Computed values

According to PW91, CN₃Ti₄ in Pm3̄m has a D(E) averaged from about 0.4 eV below to about 0.4 eV above E_F of 0.361 states/eV per atom. At the GGA-PBEsol level, Ag₃Au in Pmmn shows a length of lattice vector a of 2.845 Å, a unit-cell parameter b of 9.431 Å, a unit-cell parameter c of 4.983 Å, a density ρ of 12.93 g/cm^3, a mean nearest-neighbour (NN) spacing of 2.845 Å and a closest atom–atom distance of 2.845 Å. According to LDA, the neutral Sb_Sc defect in PdSbSc in Imm2 (under +0.75% of biaxial strain in the (110) plane (on the ordered crystal's own axes), 24-atom cell, from the pure elements) (remark: doubtful: it includes the strain energy of another functional's geometry) has an energy of formation of 3.02 eV. According to GGA-PBEsol, the (110) GaSnTe₂ surface in P4/mmm (15.2 Å film) has a calculated energy gap of 0.00 eV. At the GGA-PBEsol level, Al4SiO8 in C2/m shows a harmonic mean of the directional hole effective masses of 4.351 mₑ. According to r2SCAN+rVV10, the neutral v_Se defect (site 5 of 7) in SSe₇W₄ in Pm (24-atom cell) has a mean radial displacement of the defect's first coordination shell (positive outward) of -0.070 Å and a maximum host-atom displacement Δr_max of 0.081 Å. At the GGA-PBEsol level, the (010) GaInN₂ surface in Cm (5.0 Å film) shows a mean nearest-neighbour (NN) spacing of 1.935 Å, a distance between the top and bottom atomic planes of the slab of 3.627 Å and a closest atom–atom distance of 1.844 Å. According to PW91, the (100) rutile O₂Sn surface in P4₂/mnm (11.9 Å film) has a calculated E_g^dir of 1.523 eV. In experiments on bulk O2Sn (rutile, P42/mnm), the band gap is 3.7 eV. At the GGA-PBE level, the neutral Nb_Ta defect in NbSi₆Ta₂ in C222 (36-atom cell) shows a D(E) averaged from about 0.4 eV below to about 0.4 eV above E_F of 0.316 states/eV per atom. According to PBEsol+SOC, a sheet of SnHfO3 has a VBM depth below vacuum of 5.51 eV. At the HSE06@PBE level, Al₃B₂GaN₆ in Cm shows a calculated maximum gap around the Fermi energy of 4.405 eV and a calculated E_LUMO − E_HOMO of 4.405 eV. At the SCAN level, the (11-20) surface of MgGeN2 in P3m1 (9.6 Å film) shows a VBM depth below vacuum of 5.04 eV. According to GGA-PBEsol, the Pb_Hf defect (next to 3 C and 3 N) in CCrHf₂N₂ in P3m1 (25% Pb) has a length of lattice vector a of 3.184 Å, a unit-cell parameter c of 7.965 Å, an average distance from the dopant site to its 6 nearest neighbors of 2.765 Å and a relative change in mean atomic volume of 9.126 %. According to GGA-PBEsol, the (110) HgLiMgPd surface in F4̄3m (9.2 Å film) (remark: doubtful: it includes the strain energy of another functional's geometry) has a surface energy γ of 1.00 J/m^2. According to r2SCAN+D3(BJ), BaSi2 in P6/mmm has a D(E) averaged from about 0.4 eV below to about 0.4 eV above E_F of 0.486 states/eV per atom. At the GGA-PBEsol level, the Bi_Ti defect in O₄SiTi in C2 (1 in 6) shows an average distance from the dopant site to its 4 nearest neighbors of 2.105 Å and a relative change in mean atomic volume of -3.332 %. At the HSE06 level, the (11-20) surface of In3GaN3As in P3m1 (5.4 Å film) shows a calculated E_g^dir of 0.976 eV. At the GGA-PBE level, Li₃Sb in Fm3̄m shows a calculated maximum gap around the Fermi energy of 0.739 eV and a calculated E_LUMO − E_HOMO of 0.739 eV. When Li3Sb (Fm-3m) is measured, the band gap is 1.25 eV (β). According to GGA-PBE, the Se_P defect in B₄NP₃ in P4̄3m (1 in 12) has a calculated maximum gap around the Fermi energy of 0.703 eV and a calculated E_LUMO − E_HOMO of 0.000 eV. According to LDA, the (100) AgAu₃Pd₂ surface in C2/m (4.6 Å film) has a D(E) averaged from about 0.2 eV below to about 0.2 eV above E_F of 0.589 states/eV per atom. At the HSE06@PBE level, a free-standing 2D crystal of alpha-O₂Pt in P3̄m1 (4 layers) shows a calculated energy gap of 2.91 eV. In experiments on O2Pt (P-3m1), the band gap is 1.3 eV (film, optical). According to WC, the neutral Bi_Sb defect (site 3 of 3) in BiSb₃SeTe₅ in Cm (30-atom cell, from the pure elements) (remark: doubtful: it includes the strain energy of another functional's geometry) has an energy of formation of -0.26 eV. According to GGA-PBE, the (110) AgPS₃ surface in C2/m (17.0 Å film) has an electron affinity χ of 4.32 eV. At the GGA-PBE level, the (100) CoNi₂Si₆ surface in Immm (5.7 Å film) (remark: doubtful) shows a D(E) averaged from about 0.2 eV below to about 0.2 eV above E_F of 0.534 states/eV per atom. At the LDA level, InGa2As2Sb in P3m1 shows a length of lattice vector a of 4.178 Å and a unit-cell parameter c of 10.25 Å. According to r²SCAN, O₈TaTi₃ in Pmmm has an E_f of -3.25 eV atom⁻¹. At the SevenNet-l3i5 (machine-learned potential) level, Ni2PSbS2 in P21 shows a bulk elastic modulus of 83 GPa. At the PET-OMat-S (machine-learned potential) level, the P_S defect in GeS₄Si in I4̄ (1 in 20) shows a substitution energy E_sub of 1.79 eV. According to LDA, the Bi_Te defect in trigonal Te in P3₁21 (1 in 27) has a calculated E_LUMO − E_HOMO of 0.000 eV. According to GGA-PBEsol, TaV2C3 in P-62c has a calculated energy gap of 0.00 eV. According to r2SCAN+rVV10, the (010) AgGaSSe surface in Cc (4.1 Å film) has an electron affinity χ of 3.64 eV. According to GGA-PBEsol, CdMg in Amm2 has an average volume per atom of 20.6 A^3/atom. In the lab, CdMg (Pmma) shows a volume of 21.31 Å³/atom (diffraction).